| crystal | method | result | observed |
|---|---|---|---|
| 4H-ZnS | SevenNet-0 (machine-learned potential) | atomic volume 20.3 A^3/atom | volume = 19.81 Å³/atom (4-layer polytype, diffraction) |
| B19 TiAu martensite | DFT-PBEsol | calculated energy band gap 0.00 eV | - |